Computed values

Q: What does HSE06 with spin-orbit coupling where it matters, over all directions give for Ga3 N3 O1 Zn1 (space group R3m, rhombohedral)?
A: The m_e* is 0.21 m₀.

Task: estimate the PBEsol result for the (11-20) surface of Pr2Zn4AsSe3S2 (space group R3m).
Answer: work function φ 3.9 eV

Q: What does r2SCAN+rVV10 give for chalcopyrite BeSiP2?
A: The ΔH_f is -0.5 eV per atom.

Q: What does r2SCAN give for tetragonal Pt3Al (space group P4/mbm, tetragonal)?
A: The ΔH_f is -0.7 eV per atom.
In the lab, it shows a formation enthalpy of -280 kJ/mol (quoted from the de Boer 1988 and Pretorius 1991 compilations).

Q: What does r2SCAN, Reuss's bound at 300 K give for Pd3 Se4 U1 (space group Pm-3n, cubic)?
A: The B_R (300 K, r2SCAN) is 91.3 GPa.

Task: estimate the r2SCAN result for the (11-22) face of Co1 Fe3 Si4 (space group P3_1, trigonal).
Answer: surface formation energy 2.2 J m-2

Q: What does HSE06 give for Hg2CdZnS4 (space group P-42m)?
A: The calculated bandgap energy is 1.4 eV.

Q: What does r2SCAN give for YSc2N3 (space group P-3m1)?
A: The calculated bandgap energy is 0.4 eV.

Q: What does r2SCAN give for the (100) face of Ga3 Ge4 Ir3 (space group Im-3m, cubic)?
A: The work function φ is 4.4 eV.

Task: estimate the HSE06 result for Co1 S2 Zn1 (space group R3m, rhombohedral).
Answer: calculated bandgap energy 2.7 eV

Task: estimate the Meep, on r2SCAN result for Mg2VIr3 (space group P4/mmm).
Answer: wire-grid polarizer extinction ratio at 365 nm 34.0 dB and optical transmission through the wire-grid polarizer (WGP) at 365 nm 67 %

Task: estimate the r2SCAN result for N4 Ti6 Zn1 (space group Cmcm, orthorhombic).
Answer: atomic volume 11 Å^3/atom